DFT results

According to DFT-PBE, W has a V/N of 16.1 Å3/atom. In experiments on it, the volume is 15.85 Å³/atom (diffraction). According to PET-OMat-S (machine-learned potential), MnFe4Pd2Ni3 (#99) has a Voigt–Reuss–Hill shear modulus of 79.34 GPa, a modulus of elasticity (Hill average) of 206.8 GPa, an elastic constant C11 of 300.1 GPa, an elastic constant C12 of 63.02 GPa, an elastic constant C13 of 149.4 GPa and an elastic constant C33 of 257.4 GPa. At the DFT (LDA) level, Ni8Ge3Si5 (#6) (biaxial ε_∥ = -1.5%, (001) plane) shows a density of states within about 0.4 eV of the Fermi energy of 0.296 states/eV per atom. According to PBE+D3(BJ), CuSnO2 (#99) (+3% uniaxial deformation along [100]) (remark: doubtful) has an E(ε) − E(0) of 4.788 meV/atom. At the PET-OMAD-S (machine-learned potential) level, ScInN2 (#166) (biaxial ε_∥ = +1.2%, (0001) plane) shows a V/N of 12.1 Å3/atom. At the B3LYP level, InVC2 (#160) (biaxial ε_∥ = +4.5%, (11-20) plane) shows a computed bandgap energy of 1.45 eV. At the DFT-PBE level, HfTi2Nb2N5 (#160) (+2% uniaxial deformation along [0001], cell otherwise fixed) shows an E(ε) − E(0) of 5.801 meV/atom and an applied uniaxial stress (σ > 0 for tension) of 8.872 GPa. At the GLLB-SC level, alpha-Ga4GeO8 shows a computed bandgap energy of 4.59 eV. According to PBE+D3(BJ), Hg3S2Te (#5) (biaxial ε_∥ = +2.4%, (100) plane) has a V/N of 26.8 Å3/atom. According to GW (G₀W₀@PBE), TiSnS4 (#156) (-2.25% uniaxial deformation along [11-20]) has a computed bandgap energy of 1.09 eV. At the GLLB-SC level, CdZnSn2O6 (#146) (biaxial ε_∥ = -2.4%, (0001) plane) shows an electron band mass of 0.24 m_e. At the DFT-PBE level, Na2HgGeO4 (Pmm2) shows a V/N of 12.5 Å3/atom. According to HSEsol, Zr3HfO8 (#123) has a computed minimum vertical band gap of 4.944 eV. According to PBE+D3(BJ), ZrTiSn2S8 (#10) (biaxial ε_∥ = +1.6%, (001) plane) has a computed bandgap energy of 0.00 eV. At the revPBE level, a nanosheet of VMo2S6 (cell parameters taken from VSn2S6) shows a work function Φ of 5.78 eV. At the HSEsol level, a nanosheet of Hf2ZrS6 shows a computed minimum vertical band gap of 2.006 eV. At the vdW-DF level, InAl3O6 (#8) (remark: doubtful: it includes the strain energy of another functional's geometry) shows a formation energy per atom of -2.80 eV/atom. According to MACE-MPA-0+D3(BJ) (machine-learned potential), Al2NP (R3m) has a V/N of 14.7 Å3/atom. According to DFT-PBE, AuSn3 (#225) (remark: without LO-TO splitting) has a highest-frequency Γ mode without LO–TO splitting of 87 1/cm. According to RPBE, SrSc2TiO6 (#146) has a computed minimum vertical band gap of 3.359 eV. At the PBE+D3(BJ) level, BaLiTeF (#129) shows a computed minimum vertical band gap of 2.617 eV. At the r²SCAN+rVV10 level, MnSeO4 (#63) (remark: doubtful: it includes the strain energy of another functional's geometry) shows a ΔE relative to Pnma of -2.77 meV/atom. According to DFT-PBE, LuH2Cl (P6/mmm) (on the lattice of YH2Cl) has a mean nearest-neighbour (NN) spacing of 2.327 Å and an average distance from the Lu site to its 6 nearest neighbors of 2.223 Å. According to DFT (r2SCAN), La2FeAlO6 (#123) has a total magnetic moment per atom of 0.50 μB per atom.